{"formula": "KBe₄As₃", "sg": "P4/mmm", "xc": "r²SCAN", "conduction-band effective mass [mₑ]": 0.40}
{"formula": "Ba₂MnS₃", "sg": "Pnma", "case": "on the lattice of Ba2ZnS3", "xc": "HSE", "conduction-band effective mass [mₑ]": 0.58}
{"formula": "6H-zinc sulphide", "sg": "P6₃mc", "xc": "HSE", "conduction-band effective mass [mₑ]": 0.20, "experiment": "ZnS (F-43m): electron mass = 0.2 m_e (infrared cyclotron resonance in pulsed fields)"}
{"formula": "indium(III) bromide (InBr₃)", "case": "2D sheet", "xc": "HSEsol", "conduction-band effective mass [mₑ]": 0.60}
{"formula": "RbTlAu₂I₄", "sg": "I222", "xc": "r²SCAN", "remark": "doubtful", "conduction-band effective mass [mₑ]": 1.08}
{"formula": "Sr₂SnS₃", "sg": "C2/c", "xc": "GGA-PBEsol", "remark": "doubtful", "conduction-band effective mass [mₑ]": 0.45}
{"formula": "magnesium tetraboride (MgB₄)", "sg": "Pnma", "case": "+3.6% biaxial strain in the (001) plane", "xc": "mBJ", "conduction-band effective mass [mₑ]": 0.47}
{"formula": "Au₂CdGeS₄", "sg": "Pmn2₁", "xc": "GGA-PBEsol", "conduction-band effective mass [mₑ]": 0.43}
{"formula": "C₁₀H₁₀Br₂N₂Pd", "sg": "C2/m", "xc": "HSE", "remark": "doubtful", "conduction-band effective mass [mₑ]": 1.62}
{"formula": "CuGaSi₂O₆", "sg": "R3", "case": "at 20 GPa", "xc": "r²SCAN", "conduction-band effective mass [mₑ]": 0.41}
{"formula": "Ba4CdO5", "sg": "I4/m", "case": "on the lattice of Ba4SrO5", "xc": "rSCAN", "conduction-band effective mass [mₑ]": 0.41}
{"formula": "CTe2", "sg": "P42/mnm", "xc": "r2SCAN+rVV10", "conduction-band effective mass [mₑ]": 0.61}
{"formula": "Sr₃NbN₃", "sg": "Cmcm", "case": "on the lattice of Ca3NbN3", "xc": "GGA-PBEsol", "conduction-band effective mass [mₑ]": 0.68}
{"formula": "HfZr2Se6", "sg": "P-31c", "xc": "r2SCAN+D3(BJ)", "conduction-band effective mass [mₑ]": 0.51}
{"formula": "GeSiCSn", "sg": "I2₁2₁2₁", "case": "+2% uniaxial strain along [010], other dimensions held", "xc": "GGA-PBEsol", "conduction-band effective mass [mₑ]": 0.34}
{"formula": "ilmenite-type zinc metasilicate", "case": "+2% biaxial strain in the (10-10) plane, other dimensions held", "xc": "PBEsol+D3", "conduction-band effective mass [mₑ]": 0.32}